crystal  symmetry  case  method  calculated band gap [eV]  expt.
cubic Ba₂O₆SnTi  Fm3̄m  -  hybrid DFT (HSE06)  4.48  -
AlCZr₂ MAX phase  -  -1% biaxial strain in the (0001) plane  r²SCAN+rVV10  0.00  -
InGa2AlO6  R3  -  DFT (PBE)  2.49  -
rhombohedral AgCl₂Cu  R3m  at 6 GPa  r²SCANh  1.64  -
Se  Pbam  -  hybrid DFT (HSE06)  0.00  Se (hexagonal selenium, P3121): band gap 1.8 eV (quoted experimental value)
rhombohedral Ba₂ClP  R3̄m  -1.5% biaxial strain in the (10-10) plane  HSE06@PBE  1.69  -
fluorite-type CoSi₂  -  -  DFT (r2SCAN)  0.00  -
cubic perovskite HfO₃Pb  -  -  PBE+U  2.43  HfO3Pb (perovskite, Pbam): band gap 3.4 eV (optical measurement)
cubic perovskite CaCoO₃  -  at 12 GPa  DFT (PBEsol)  0.00  -
rhombohedral LiNaNbO₆Ta  R3  +1.2% uniaxial strain along [0001]  DFT (PBE)  4.25  -
stannite Cu₂Se₄SnZn  -  -3% uniaxial strain along [001], other dimensions held  DFT (PBEsol)  0.00  unstrained Cu2Se4SnZn (tetragonal, I-4): band gap 1.0 eV
tetragonal Co₂RuTa  P4/mmm  -  DFT (r2SCAN)  0.00  -
TiTa5Ru6  P2/m  -  AM05  0.00  -
PbZrO2Se  P4/mmm  at 2.5 GPa  TPSS  1.01  -
S₅SeVW₂  -  free-standing 2D crystal  DFT (PBE)  0.00  -
CoNi4Si10  R-3m  -  r²SCAN+rVV10  0.00  -